Cd2HgSSe3Zn in Pmm2 by PBEsol => lowest zone-center optical phonon frequency (negative if imaginary) 23.75 1/cm
HgN2 in C2/m by MGGAC => electron band mass 0.12 m_0
Mg2GeO4 in Fd-3m, at 6 GPa by PET-OMat-S (machine-learned potential) => lowest zone-center optical phonon frequency (negative if imaginary) 204.4 1/cm, mean κ_lat (T = 300 K) 39.51 W/m·K, mean κ_lat of the monoisotopic crystal at T = 300 K 41.69 W/m·K
GaHf4N2Zn in P-6m2 by PBEsol => atomic volume 15.2 Å³ per atom
B2F2PbS3 in P31m by BEEF-vdW => atomic volume 18.1 Å³ per atom
InS2SbSe in P21/m by rVV10 => formation energy per atom -0.38 eV/atom
Nb3Pd in Cmmm by TPSS => formation energy per atom -0.17 eV/atom
IrSbP in P21/c, -3% biaxial strain in the (001) plane by r2SCAN+SOC => strain energy Es 42.79 meV per atom, mean in-plane stress (negative in compression) -12.79 GPa
C4NbTaTi2 in P4mm by r2SCAN => density of states N(E) averaged over approximately EF ± 0.2 eV 0.250 states/eV per atom
Hf3Si2 in P4/mbm, under biaxial strain of +1% in the (001) plane by HSE06 => atomic volume 18.3 Å³ per atom
HfIr6Pt3Zr2 in C2/m by TPSS => theoretical bandgap energy 0.00 eV
B2 CaO by PBEsol => low-frequency dielectric constant 67.2 [experimental value: CaO (NaCl type, Fm-3m): static permittivity = 11.8]
Br2HgI2Na2 in P1, in the Ag2HgBr2I2 lattice by HSE03+SOC => theoretical minimum vertical band gap 2.819 eV
CuLiPt2 in Pmmm by HSE06 => formation energy per atom -0.36 eV/atom
AgSi2SrZn in I-4m2 by PBEsol => theoretical bandgap energy 0.00 eV
TeZn in F-43m, sheared by +3% between the [110] and [001] axes by PBEsol => theoretical bandgap energy 1.13 eV [experimental value: unstrained TeZn (F-43m): band gap = 2.39 eV (2 K)]
wurtzite SZn in P63mc, -0.8% axial strain in the [11-20] direction by Stillinger-Weber (force field) => strain energy Es 0.270 meV per atom, uniaxial stress (+ tensile, − compressive) -0.561 GPa
Ga2SSeTe2Zn in P1, under biaxial strain of +1.6% in the (100) plane by rev-vdW-DF2 => atomic volume 27.6 Å³ per atom
Be3CdTe4 in P-43m, on the lattice of Be3ZnTe4 by HSE06 => lowest zone-center optical phonon frequency (negative if imaginary) 64.58 1/cm
MoP in Cmcm by OFR2 => atomic volume 13.9 Å³ per atom [experimental value: MoP (P-6m2): volume = 14.35 Å³/atom (diffraction)]
Au2BeSe4Si in I-42m by HSE06 => mass per unit volume 6.995 g/cc, mean distance to the closest neighbouring atom 2.367 Å, a-axis lattice constant 5.352 Å, c-axis lattice parameter 12.38 Å, mean interatomic distance between gold and its 4 nearest neighbouring atoms 2.608 Å
Au5BiF8 in C2/m by r2SCAN => reciprocal of the direction-averaged inverse hole effective mass 0.978 m_0
Ba5O15Ta4 in P-3m1, -1.6% axial strain in the [1-100] direction by PBEsol (remark: without LO-TO splitting) => maximum zone-center phonon frequency (no LO-TO splitting) 856 1/cm
InY2 in P63/mmc by r2SCAN+SOC => density of states N(E) averaged over approximately EF ± 0.2 eV 1.286 states/eV per atom